Computed values

1. rhombohedral RbCrSe2 (space group R-3m): DFT-r2SCAN E_f -1.09 eV atom⁻¹
2. tetragonal Ag2CuSnTe4 (space group I-42m): DFT-r2SCAN lattice parameter a 6.146 Å, c-axis lattice parameter 13.08 Å
3. tetragonal CaLaS2 (1 1 0) (space group P4/mmm), 17.2 Å slab: DFT-PBEsol electronic density of states near the Fermi level (within about 0.2 eV) 0.308 states/eV per atom
4. rhombohedral Rb2KCu3AsP (space group R3m): PET-OMAD-S (machine-learned potential) incompressibility 23 GPa
5. wurtzite ZnTe (space group P63mc), Ta atom occupying a Zn lattice site, sublattice concentration 1/18: DSH (remark: doubtful) calculated widest band gap in the vicinity of the Fermi level 0.889 eV; vs observed: ZnTe (P63mc): band gap 2.3 eV (nanostructure, micro-photoluminescence of single nanowires at room temperature)
6. tetragonal LaRhNiP2 (1 0 0) (space group P4/nmm), 6.1 Å slab: DFT-HSE06 calculated VBM–CBM gap 0.00 eV
7. tetragonal Mg5PtZn4 (space group P4/mmm), neutral Pt antisite on the Zn site (8-fold site), supercell of 40 atoms: OFR2 electronic density of states near the Fermi level (within about 0.4 eV) 0.306 states/eV per atom
8. monoclinic NaPSe3 (0 1 0) (space group C2/m), 7.7 Å slab: DFT-r2SCAN E_vac − E_CBM 3.28 eV